Within PET-OMAD-S (machine-learned potential), NaCuTe [P4/nmm] (remark: without LO-TO splitting) is found to have a highest optical phonon frequency at Γ of 168 cm-1.
A sheet of CoBrCl (+1% biaxial strain in its plane) was studied in GGA-PBEsol (remark: without LO-TO splitting), where its highest optical phonon frequency at Γ equals 243 cm-1.
Within r²SCAN, rock-salt titanium mononitride (+3% [001] uniaxial strain, lateral dimensions fixed) (remark: without LO-TO splitting) is found to have a highest optical phonon frequency at Γ of 515 cm-1.
Within PET-OMat-S (machine-learned potential), orthorhombic HfZrN [Cmmm, no. 65] (under uniaxial strain of -1% in the [010] direction) (remark: without LO-TO splitting) is found to have a highest optical phonon frequency at Γ of 503 cm-1.
A 2D sheet of MoSSe (biaxial strain ε∥ = +1%) was studied in GGA-PBE (remark: without LO-TO splitting), where its highest optical phonon frequency at Γ equals 424 cm-1.
hcp Re [P63/mmc] was studied in GGA-PBEsol (remark: without LO-TO splitting), where its highest optical phonon frequency at Γ equals 116 cm-1.
monoclinic RbOH (rubidium hydroxide) [P21/m, no. 11] was studied in PBE+D3(BJ) (remark: without LO-TO splitting), where its highest optical phonon frequency at Γ equals 3708 cm-1.
Within GGA-PBEsol, wurtzite AlSb [P63mc] (+1.5% biaxial strain in the (0001) plane, other dimensions held) (remark: without LO-TO splitting) is found to have a highest optical phonon frequency at Γ of 310 cm-1. Experiment gives unstrained AlSb (F-43m) a highest zone-centre phonon of 319 cm⁻¹ (infrared reststrahlen reflectivity).
Within GGA-PBEsol, tetragonal SrAl2ZrO6 [P4/mmm, no. 123] (remark: without LO-TO splitting) is found to have a highest optical phonon frequency at Γ of 830 cm-1.
trigonal BaSrMg4Sb4 [P-3m1, no. 164] (in the unit cell of BaSrMg4Bi4) was studied in PET-MAD-S 1.6 (machine-learned potential) (remark: without LO-TO splitting), where its highest optical phonon frequency at Γ equals 250 cm-1.
A 2D sheet of BN (boron nitride) (biaxial strain ε∥ = +1%) was studied in GGA-PBE (remark: without LO-TO splitting), where its highest optical phonon frequency at Γ equals 1287 cm-1.
Within GGA-PBEsol, tetragonal PbZnTe2 [P-4m2, no. 115] (remark: without LO-TO splitting) is found to have a highest optical phonon frequency at Γ of 158 cm-1.
Within GGA-PBE, orthorhombic Ru3IrO8 [Cmmm, no. 65] (remark: without LO-TO splitting) is found to have a highest optical phonon frequency at Γ of 687 cm-1.
O3-NaScO2 (under uniaxial strain of +1.2% in the [0001] direction) was studied in PET-MAD-S 1.6+D3(BJ) (machine-learned potential) (remark: without LO-TO splitting), where its highest optical phonon frequency at Γ equals 536 cm-1.
Within vdW-DF, wurtzite magnesia [P63mc, no. 186] (+3% biaxial (11-20) strain at constant perpendicular cell length) (remark: without LO-TO splitting) is found to have a highest optical phonon frequency at Γ of 501 cm-1. Measurements on unstrained MgO (rocksalt, Fm-3m) find a highest zone-centre phonon of 396 cm⁻¹ (single crystal, 300 K, infrared spectroscopic ellipsometry).
Within GFN1-xTB (tight binding), monoclinic Ga5AlAs6 [Cm, no. 8] (remark: without LO-TO splitting) is found to have a highest optical phonon frequency at Γ of 322 cm-1.
monoclinic MgSnGe2N4 [Cm, no. 8] was studied in PET-MAD-S 1.6 (machine-learned potential) (remark: without LO-TO splitting), where its highest optical phonon frequency at Γ equals 856 cm-1.
rock-salt hafnium mononitride [Fm-3m, no. 225] was studied in revPBE (remark: without LO-TO splitting), where its highest optical phonon frequency at Γ equals 470 cm-1.
Within PET-OMat-S (machine-learned potential), YScInN3 [P3m1] (remark: without LO-TO splitting) is found to have a highest optical phonon frequency at Γ of 575 cm-1.
Within MACE-MPA-0 (machine-learned potential), TiW2Al [Fm-3m] (remark: without LO-TO splitting) is found to have a highest optical phonon frequency at Γ of 330 cm-1.
Within revPBE+D3(BJ), rock-salt silver(I) iodide (remark: without LO-TO splitting) is found to have a highest optical phonon frequency at Γ of 94 cm-1. In experiments on AgI (P63mc), the highest zone-centre phonon is 112 cm⁻¹ (nanostructure, Raman scattering).
Within SevenNet-0 (machine-learned potential), Li2NbBiO6 [R3] (remark: without LO-TO splitting) is found to have a highest optical phonon frequency at Γ of 681 cm-1.
Within GGA-PBE, a 2D sheet of SnS2 (tin(IV) sulfide) (uniaxial strain of +4% parallel to the shortest primitive vector, no Poisson relaxation) (remark: without LO-TO splitting) is found to have a highest optical phonon frequency at Γ of 330 cm-1.
tetragonal Gd2O2Te (gadolinium oxytelluride) [I4/mmm, no. 139] was studied in GGA-PBEsol (remark: without LO-TO splitting), where its highest optical phonon frequency at Γ equals 490 cm-1.